BaMg2Bi2 in P-3m1
functional: GGA-PBE
unit cell dimension a: 4.914 Å
lattice constant c: 8.310 Å
experiment: a = 4.86, c = 8.22 Å (diffraction)

orthorhombic zinc metasilicate (ZnSiO3) in Imm2, N replacing O (NO) (site 4 of 4), 1-in-18 replacement
functional: GGA-PBEsol
unit cell dimension a: 2.760 Å
unit cell dimension b: 10.86 Å
lattice constant c: 5.885 Å
mean dopant-site bond length (CN = 3): 1.799 Å
relative change in volume per atom: 0.578 %

LaRu2Al2B in P4/mmm
functional: r2SCAN meta-GGA
unit cell dimension a: 4.214 Å
lattice constant c: 5.675 Å
experiment: a = 4.21, c = 5.661 Å (295 K, diffraction)

rhombohedral In2Ga2PAs3 in R3m
functional: r2SCAN meta-GGA
unit cell dimension a: 4.128 Å
lattice constant c: 40.55 Å

trigonal Cr3TaCN3 in P3m1
functional: GGA-PBEsol
unit cell dimension a: 2.763 Å
lattice constant c: 10.56 Å

orthorhombic intermetallic IrNi2Au in Pmmm
functional: GGA-PBE
unit cell dimension a: 2.731 Å
unit cell dimension b: 3.579 Å
lattice constant c: 5.576 Å
crystal density: 15.43 g cm⁻³
mean nearest-neighbour (NN) spacing: 2.577 Å
minimum interatomic distance: 2.504 Å

MoVS4 in P-6m2
functional: PBE+D3(BJ)
unit cell dimension a: 3.143 Å
lattice constant c: 11.82 Å

Al3In in I4/mmm
functional: GGA-PBEsol
unit cell dimension a: 4.252 Å
lattice constant c: 8.232 Å

Rb2SiBrI5 in I4mm
functional: r2SCAN meta-GGA
unit cell dimension a: 8.054 Å
lattice constant c: 11.07 Å
crystal density: 4.226 g cm⁻³
mean nearest-neighbour (NN) spacing: 2.909 Å
minimum interatomic distance: 2.407 Å

trigonal scandium yttrium nitride (ScYN2) in P3m1, Cd replacing Sc (CdSc) (site 2 of 3), 1-in-9 replacement
functional: GGA-PBE
unit cell dimension a: 3.356 Å
lattice constant c: 16.32 Å
mean dopant-site bond length (CN = 6): 2.475 Å
relative change in volume per atom: 1.128 %

LaNiZn in P-62m
functional: GGA-PBEsol
unit cell dimension a: 7.107 Å
lattice constant c: 3.897 Å
crystal density: 7.684 g cm⁻³
mean nearest-neighbour (NN) spacing: 2.716 Å
minimum interatomic distance: 2.534 Å
experiment: a = 7.285, c = 3.938 Å (single crystal, single-crystal diffraction)

zinc-blende cadmium(II) telluride, I replacing Te (ITe), 1-in-16 replacement
functional: r2SCAN meta-GGA
unit cell dimension a: 6.595 Å
mean dopant-site bond length (CN = 4): 3.094 Å
relative change in volume per atom: 1.727 %

HfMoP2 in Imm2
functional: GGA-PBE
unit cell dimension a: 3.262 Å
unit cell dimension b: 3.425 Å
lattice constant c: 11.59 Å
crystal density: 8.630 g cm⁻³
mean nearest-neighbour (NN) spacing: 2.508 Å
minimum interatomic distance: 2.451 Å

TaNbCN in Pm, O substituting for C (next to 2 Nb and 4 Ta), 25% O
functional: GGA-PBEsol
unit cell dimension a: 5.123 Å
unit cell dimension b: 2.865 Å
lattice constant c: 5.924 Å
mean dopant-site bond length (CN = 6): 2.256 Å
relative change in volume per atom: -0.606 %

WMoS3Se, isolated sheet
functional: GGA-PBE
unit cell dimension a: 3.221 Å
unit cell dimension b: 5.570 Å
mean nearest-neighbour (NN) spacing: 2.433 Å
thickness between the outermost atoms: 3.289 Å
average nearest-neighbor distance around Mo (CN = 6): 2.441 Å

WC-type zirconium monotelluride, Ti replacing Zr (TiZr), 12.5% Ti doping
functional: GGA-PBE
unit cell dimension a: 3.785 Å
lattice constant c: 3.861 Å
mean dopant-site bond length (CN = 6): 2.870 Å
relative change in volume per atom: -1.294 %